Formula, Symmetry, Functional, Mean atomic volume [Å³ per atom], observed
Ca3Ir(CN)3, "P6_3/m, no. 176", r2SCAN meta-GGA, 16.1, -
TaBr2F2, "Cmmm, no. 65", rev-vdW-DF2, 21.5, -
RbTaCl6, "C2/c, no. 15", r2SCAN+rVV10, 26.7, -
Li2Sb, "P-62m, no. 189", r2SCAN meta-GGA, 19.6, Li2Sb (P-62c): volume 19.83 Å³/atom (diffraction)
NbCu2Ga5, "I4/mmm, no. 139", r2SCAN meta-GGA, 14.6, -
scheelite-type LiBiF4, -, r2SCAN meta-GGA, 13.0, volume 13.25 Å³/atom (diffraction)
PaGa3, "I4/mmm, no. 139", r2SCAN meta-GGA, 19.8, -
LiPdAgSb, "F-43m, no. 216", r2SCAN meta-GGA, 17.1, -
3R-NbSe2, -, optB86b-vdW, 21.9, volume 21.62 Å³/atom (diffraction)
NaCuTe, Pnma, r2SCAN meta-GGA, 21.8, NaCuTe (P4/nmm): volume 22.73 Å³/atom (diffraction)
NaPbP, "P6_3/mmc, no. 194", r2SCAN meta-GGA, 23.3, -
LuAuGe, P63mc, GGA-PBEsol, 19.4, volume 19.68 Å³/atom (diffraction)